Calculated properties

formula	symmetry	case	experiment	functional	remark	result
tantalum vanadium nitride (TaVN₂)	Imm2, No. 44	-	-	MACE-MPA-0 (machine-learned potential)	-	atomic volume 10 A^3/atom
LuSc2N3	Immm	+2.4% uniaxial strain along [001]	-	WC	-	atomic volume 12 A^3/atom
copper titanium sulfide (Cu₄TiS₄)	I4̄2m, No. 121	at 20 GPa	-	GGA-PBEsol	-	atomic volume 14 A^3/atom
SnGe₂SeTe₂	P3m1, No. 156	+1.5% biaxial strain in the (0001) plane, other dimensions held	-	HSE06@PBE	-	computed bandgap 0.6 eV
L12 CuAu₃	-	-	-	GGA-PBEsol	-	Hill shear modulus 35.94 GPa; aggregate Young's modulus Y (VRH) 100.8 GPa; stiffness matrix element C11 200.4 GPa; stiffness matrix element C12 156.7 GPa; stiffness matrix element C44 50.15 GPa; Poisson's ratio from the Hill-averaged bulk and shear moduli 0.402
CPb2	Imma	-	-	GGA-PBEsol	-	mass density 9.850 g/cm3; mean NN distance 2.235 Å; unit-cell edge length a 2.836 Å; lattice parameter b 13.47 Å; c-axis lattice parameter 7.525 Å; average distance from the Pb site to its first coordination shell 2.603 Å
ordered AlAs₀.₆Sb₀.₄	Imm2, No. 44	-	-	SevenNet-0 (machine-learned potential)	-	minimum optical phonon frequency ω_min at the Γ point (imaginary modes negative) 55.45 cm^-1
rutile HfO2	P42/mnm	-	-	GGA-PBE	-	hole effective mass (harmonic mean over directions) 1.895 m₀
tin zinc oxide (SnZnO₂)	P2₁/m, No. 11	-	-	PBE+D3(BJ)	-	enthalpy of formation -1.2 eV per atom
2H-indium arsenide	-	-	InAs (F-43m): volume 27.79 Å³/atom (diffraction)	GFN1-xTB (tight binding)	-	atomic volume 28 A^3/atom
barium lead phosphide (Ba₂PbP₂)	P4̄m2, No. 115	-	-	DFT-LDA	-	atomic volume 31 A^3/atom
Mg₂AsCl	P3m1, No. 156	+2.4% biaxial strain in the (0001) plane	-	r2SCAN+D3(BJ)	-	minimum optical phonon frequency ω_min at the Γ point (imaginary modes negative) 71.94 cm^-1
hafnium zirconium oxide (Hf₂ZrO₆)	I4/mmm, No. 139	-	-	GGA-PBEsol	-	unit-cell edge length a 3.561 Å; c-axis lattice parameter 15.11 Å; mass density 9.435 g/cm3; mean NN distance 2.177 Å
gadolinium lanthanum oxide (GdLaO₃)	P3m1, No. 156	-	-	DFT-LDA	doubtful	electron band mass 6.91 m₀
Ba2InTaO6	Fm-3m	-	-	MACE-MPA-0 (machine-learned potential)	-	enthalpy of formation -2.8 eV per atom
CaB₂PtO₆	R3̄, No. 148	+1.5% biaxial strain in the (10-10) plane	-	PW91	doubtful	electron band mass 2.78 m₀